[r²SCAN] Pb₂ZrTiO₆ [P4/mmm, #123], at 3 GPa: relative volume change = -1.621 %
[r²SCAN] elpasolite Cs₂LiYCl₆ [Fm3̄m, #225], +1% uniaxial strain along [110]: volume per atom = 29.0 Å3/atom [observed: unstrained Cs2LiYCl6 (Fm-3m): volume = 28.82 Å³/atom (diffraction)]
[PBE+D3(BJ)] W₄Se₇Te [P3m1, #156]: frequency of the lowest Γ-point optical mode (negative values denote imaginary frequencies) = 17.81 cm^-1
[revPBE+D3(BJ)] Al₃InP₄ [Amm2, #38], +2.25% uniaxial strain along [100], other dimensions held: theoretical smallest direct gap = 1.665 eV
[GGA-PBEsol] C, sheet (remark: without LO-TO splitting): top zone-centre optical mode = 1582 cm^-1
[GGA-PBE] In₂GaAs₂Sb [Imm2, #44], -1.5% biaxial strain in the (001) plane: theoretical E_g = 0.00 eV
[GGA-PBE] AgCuGeS3 [Cm]: bulk modulus B_0 = 60 GPa
[SevenNet-0 (machine-learned potential)] Hf2Ti3TaN6 [Cm]: frequency of the lowest Γ-point optical mode (negative values denote imaginary frequencies) = 73.40 cm^-1
[LDA] Pt₂CuAl [P4/mmm, #123], +1% biaxial strain in the (100) plane: theoretical E_g = 0.00 eV
[LDA (VWN)] In₂SeS [P3̄m1, #164]: hole conductivity effective mass (directional harmonic mean) = 0.118 m_0
[GGA-PBE] CsBa₂AsBr₂ [P6̄m2, #187], +1.5% biaxial strain in the (0001) plane, other dimensions held (remark: without LO-TO splitting): top zone-centre optical mode = 146 cm^-1
[mBJ] AlCu2GaO4 [P-3m1] (remark: doubtful): hole conductivity effective mass (directional harmonic mean) = 4.924 m_0
[GGA-PBEsol] Co₅O₈ [F4̄3m, #216]: volume per atom = 9.7 Å3/atom
[HSE] ScYAl₂O₆ [P3̄m1, #164], at 5 GPa: theoretical E_g = 5.67 eV
[LDA] Ga₂B₂N₃P [P3m1, #156] (remark: doubtful: it includes the strain energy of another functional's geometry): formation energy = -0.45 eV/atom
[LDA] zinc-blende BP: mass density = 3.060 g/cc, mean nearest-neighbour distance = 1.946 angstrom, a = 4.493 angstrom, avg. NN distance at the P site (4 neighbors) = 1.946 angstrom [observed: density = 2.97 g/cm³ (sphalerite, theoretical (X-ray) density), a = 4.538 Å (sphalerite, 298 K, low-temperature form)]
[GGA-PBE] quartz (SiO₂) [P3₂21, #154], +1% uniaxial strain along [0001]: mean transverse normal strain = -0.152 %
[GGA-PBEsol] Sr₃TiRuO₇ [I4mm, #107] (remark: doubtful): maximum site-projected spin moment = 0.208 μ_B
[GGA-PBE] FeCoB [Fmmm, #69]: net spin moment = 1.04 μB per atom
[GGA-PBEsol] Mo₃S₅Se, ultrathin sheet: formation energy = -0.93 eV/atom
[GGA-PBE] In₅P₄As [R3m, #160], -1.5% biaxial strain in the (0001) plane: E(ε) − E(0) = 4.870 meV atom⁻¹, average in-plane stress (σ_xx + σ_yy)/2 (tensile > 0) = -1.950 GPa
[GGA-PBEsol] rock-salt VC [Fm-3m], at 12 GPa: a = 4.082 angstrom, mass density = 6.148 g/cc, mean nearest-neighbour distance = 2.041 angstrom, shortest C–neighbor distance in the first coordination shell = 2.041 angstrom, longest C bond length in the first coordination shell = 2.041 angstrom, relative volume change = -3.393 % [observed: VC (B1, Fm-3m) at ambient pressure: a = 4.165 Å; VC (face-centred cubic, Fm-3m) at ambient pressure: density = 5.77 g/cm³]
[PET-OMat-S (machine-learned potential)] WVO4 [Cmmm], +0.5% uniaxial strain along [010] (remark: doubtful: it relaxed to a cell whose proportions differ from the given one's by over 8%): E(ε) − E(0) = 0.257 meV atom⁻¹, uniaxial stress σ (positive in tension) = 1.433 GPa
[BLYP] Sm-type Li, +1% uniaxial strain along [0001]: near-Fermi-level density of states (DOS, window half-width ≈ 0.2 eV) = 0.490 states/eV per atom, Fermi-surface average of v_F = 7.697 10⁵ m/s, E(ε) − E(0) = 0.131 meV atom⁻¹, uniaxial stress σ (positive in tension) = 0.285 GPa
[r²SCAN] GeSiCSn [Cm]: near-Fermi-level density of states (DOS, window half-width ≈ 0.2 eV) = 0.274 states/eV per atom
[GGA-PBEsol] Ti2Cl3Br3, sheet, +2% biaxial strain in its plane: net spin moment = 0.25 μB per atom
[GGA-PBEsol] InGa₄P₂Sb₃ [R3m, #160], -1.5% biaxial strain in the (0001) plane: (0001) out-of-plane strain = 0.744 %
[PET-OMat-S (machine-learned potential)] Ru₃Co [R3̄m, #166]: volume per atom = 13.2 Å3/atom
[r²SCAN] FeNi₅O₈ [R3̄m, #166]: maximum site-projected spin moment = 3.950 μ_B
[r²SCAN] SrIr₂ [Fd3̄m, #227]: volume per atom = 19.1 Å3/atom
[MACE-MPA-0 (machine-learned potential)] Sc₅InN₆ [P2/m, #10]: Hill shear modulus = 139.2 GPa, Hill-averaged Young's modulus = 334.8 GPa, isotropic Poisson ratio (VRH) = 0.203, longitudinal sound velocity v_l (polycrystalline) = 8.629 km/s, transverse sound velocity v_t of the polycrystalline aggregate = 5.269 km/s, elastic Debye temperature θ_D = 763.3 K
[MACE-MPA-0 (machine-learned potential)] Nb₃InN₄ [Pm3̄m, #221]: longitudinal sound velocity v_l (polycrystalline) = 6.753 km/s, transverse sound velocity v_t of the polycrystalline aggregate = 2.675 km/s, elastic Debye temperature θ_D = 399.3 K